Crystal & Space group & System & expt. & Functional & Remark & Result \\
\hline
orthorhombic AlB5N6 & Amm2, orthorhombic & at 6 GPa & - & GFN1-xTB (tight binding) & doubtful & hole conductivity effective mass (directional harmonic mean) 1.799 m_0 \\
MnCoNi6 & R-3m & - & - & MACE-MPA-0 (machine-learned potential) & - & lowest zone-centre optic mode frequency (negative when imaginary) 94.43 cm-1 \\
monoclinic In4NPAs2 & Cm, monoclinic & - & - & PET-OMAD-S (machine-learned potential) & - & formation energy from the elements 0.0 eV atom⁻¹ \\
KBe2BO3Cl2 & R32 & - & - & PBEsol+D3(BJ) & - & me* 0.49 m_0 \\
orthorhombic TiSi2O6 & C222, orthorhombic & - & - & DFT-PBEsol & - & largest Si–ligand distance in the first coordination shell 1.628 Å \\
rhombohedral AlGa3O6 & R3, rhombohedral & -2% biaxial strain in the (0001) plane & - & PET-OMAD-S (machine-learned potential) & - & energy relative to the unstrained structure 11.12 meV per atom; average in-plane stress (tensile positive) -9.571 GPa \\
cubic scandium nitride (ScN) & Fm-3m, cubic & on the lattice of TiN & ScN (Fm-3m): bulk modulus 221 GPa (powder, synchrotron XRD in a diamond anvil cell to 53.9 GPa) & DFT (LDA) & - & K0 451 GPa \\
BaSrZr2O6 & Pmm2 & +3% uniaxial strain along [001], other dimensions held & - & DFT-r2SCAN & - & calculated smallest direct gap 4.274 eV \\
orthorhombic RbTiSSe & Pmm2, orthorhombic & on the lattice of KTiSSe & - & DFT (LDA) & - & total magnetic moment per atom 0.2 Bohr magnetons per atom \\
hexagonal Mo3C2Si & P63/mmc, hexagonal & - & - & SevenNet-l3i5 (machine-learned potential) & - & elastic constant C44 77.14 GPa \\
In4NP3 & R3m & -1% uniaxial strain along [1-100] & - & MACE-MPA-0+D3(BJ) (machine-learned potential) & - & volume per atom 23 Å³/atom \\
monoclinic SnSi3O8 & C2/m, monoclinic & - & - & HSE06@PBE & - & calculated band gap Eg 5.0 eV \\
trigonal NiMoAl10 & P312, trigonal & - & - & DFT-PBE & - & unit-cell parameter a 4.876 Å; c 8.927 Å; crystal density 3.835 g/cm³; nearest-neighbor distance averaged over all atoms 2.745 Å; shortest center-to-vertex distance in the Ni coordination polyhedron 2.730 Å; largest Ni–ligand distance in the first coordination shell 2.815 Å \\
monoclinic ZrTi3Si4 & Pm, monoclinic & - & - & r2SCAN+rVV10 & doubtful: it includes the strain energy of another functional's geometry & formation energy from the elements -0.8 eV atom⁻¹ \\
trigonal CuCdInO3 & P3m1, trigonal & at 10 GPa & - & DFT-r2SCAN & - & relative volume variation -6.516 % \\
tetragonal Rb4HCl3 & P4/mmm, tetragonal & - & - & DFT-PBEsol & - & static dielectric constant ε0 9 \\